Computed values

formula; space group; case; method; remark; magnetic moment [μB/atom]; experiment
Ti₄S₅Se₂Te; P3m1, No. 156; on the lattice of Mo4S5Se2Te; r2SCAN+D3(BJ); -; 0.06; -
Co₃Ni₂; P4/mmm, No. 123; +0.75% biaxial strain in the (110) plane; PBEsol; -; 1.26; unstrained Co0.6Ni0.4 (alloy, Fm-3m): saturation moment per atom 1.33 μB
Ba₂CoPtN; P4/mmm, No. 123; -; HSE06; -; 0.00; -
CuFe2IO6; R3; on the lattice of CuNi2IO6; HISS; -; 1.00; -
L10 CoPt; -; +3.38% shear strain between [100] and [001]; LDA; -; 1.02; unstrained CoPt (P4/mmm): net moment 1.2 μB/atom
ScMnAsO; P4/nmm, No. 129; spins up-up-down-down; HSE06; -; 0.03; -
NiO; I4/mmm; spins parallel; PBEsol+U+SOC; -; 1.00; -
Fe₃NiS₆; R3̄, No. 148; -; HSE06; doubtful; 0.60; -
ErCoC; P4₂/mmc, No. 131; -; r2SCAN; -; 1.32; -
MnFeCo₂Pt₄; Pmm2, No. 25; -; PBEsol; -; 1.37; -
Cu₂CrGeSe₄; I4̄2m, No. 121; -; r2SCAN; -; 0.50; -
VCo₂Ga; Pm3̄m, No. 221; -; BEEF-vdW; -; 0.50; VCo2Ga (L2_1 Heusler, Fm-3m): saturation moment per atom 0.48 μB
Zn₃PrBi₂; P3̄m1, No. 164; +3.6% biaxial strain in the (0001) plane, other dimensions held; PBEsol; -; 0.42; -
VPbO₂; R3̄m, No. 166; -; r2SCAN; -; 0.46; -
CoPt₇; Fm3̄m, No. 225; +2% biaxial strain in the (001) plane; LDA; doubtful; 0.44; -
Sc4ZrTaCo6; I4/mmm; -; HSE06; -; 0.28; -
MnFeCo6Ga4; I4/mmm; -; BEEF-vdW; -; 0.79; -
Nb₈Co; Fmmm, No. 69; at 4 GPa; r2SCAN+rVV10; -; 0.08; -
Cr2AgSe4; Fd-3m; spins up-up-down-down; BEEF-vdW; -; 0.00; -
Mn₂GeBr₆; P3̄1m, No. 162; -; LDA; -; 1.11; -
Mn3FeB3C; Pm; +2.4% biaxial strain in the (001) plane, other dimensions held; HSE06; doubtful: it relaxed to a cell whose proportions differ from the given one's by over 8%; 1.55; -
CrTi₂MoN₄; R3m, No. 160; on the lattice of CrTi2ZrN4; PBEsol; -; 0.23; -
YMn₃Ga₉; C2/m, No. 12; -; PBEsol; -; 0.35; -
ScFeC2; Amm2; -; vdW-DF-C09; -; 0.20; -